Computed values

According to DFT (r2SCAN), a (11-20) film of ordered Hf0.5Ti0.5Ni (about 8 Å thick (on the ordered crystal's own axes), with Co for the outermost Ni) has a density of electronic states g(E) within roughly 0.2 eV on either side of the Fermi level of 0.802 states/eV per atom.
At the DFT-PBEsol level, a (110) slab of ordered GeSe0.25Te0.75 in P2/c, No. 13 (10.4 Å film) (remark: doubtful: the cells may differ in a second way, such as a distortion that only some of them made, so their differences needn't come from the stated change) shows an electron affinity (EA) of 3.76 eV.
At the DFT-PBEsol level, Sb substituting for Hg in CdHgTe2 in P3m1 (1 in 9) shows a theoretical largest energy gap near the Fermi level of 0.405 eV and a theoretical E_gap (HOMO-LUMO) of 0.000 eV.
At the PET-OMAD-S+D3(BJ) (machine-learned potential) level, GaAl3BAs5 in R3m, No. 160 shows a C44 of 33.87 GPa, a Poisson's ratio from the Hill-averaged bulk and shear moduli of 0.288, a Vickers hardness (empirical model) of 5.967 GPa, a speed of sound (longitudinal, polycrystalline) of 5.515 km s⁻¹, a v_t (polycrystal) of 3.011 km s⁻¹ and a Debye temperature derived from elastic moduli of 365.7 K.
At the vdW-DF2 level, a (101) slab of La2Y4Sn3O2 in I4/mmm, No. 139 (13.7 Å film) shows a WF of 2.30 eV.
At the vdW-DF-cx level, ramsdellite TiO2 in Pnma, No. 62 shows a volume of 11.2 Å³/atom. Experimentally, it has a volume of 11.43 Å³/atom (diffraction).
According to PET-MAD-S 1.6+D3(BJ) (machine-learned potential), Cs2PtF4BrCl in I4mm, No. 107 has a Debye temperature derived from elastic moduli of 166.4 K.
According to PET-MAD-S 1.6 (machine-learned potential), Hf_Zr in ZrAl3 in C2/m, No. 12 (1 in 8) has a ΔE_sub of 0.38 eV.
According to DFT-PBEsol, neutral Te_Hg in Hg2NiTeO6 in R-3, No. 148 (40-atom cell) (remark: not the ground state; doubtful: the moment doesn't fit the electron count, so bands are partly filled on this k-mesh) has a density of electronic states g(E) within roughly 0.4 eV on either side of the Fermi level of 0.143 states/eV per atom, a spin polarization near the Fermi level of -48.41 %, a total spin magnetic moment of the cell of 7.151 μB and a largest single-site spin moment (m_max) of 1.485 μB.
At the DFT (r2SCAN) level, a (100) slab of CrIr in Cmmm, No. 65 (5.7 Å film) (remark: doubtful) shows a magnetic moment per atom of 0.15 μ_B/atom.
At the hybrid DFT (HSE06) level, Ta2WMo6 in C2/m, No. 12 shows a density of electronic states g(E) within roughly 0.2 eV on either side of the Fermi level of 0.377 states/eV per atom.
At the LDA+U level, KVS2O8 in C2/m, No. 12 shows a theoretical E_gap (HOMO-LUMO) of 0.882 eV.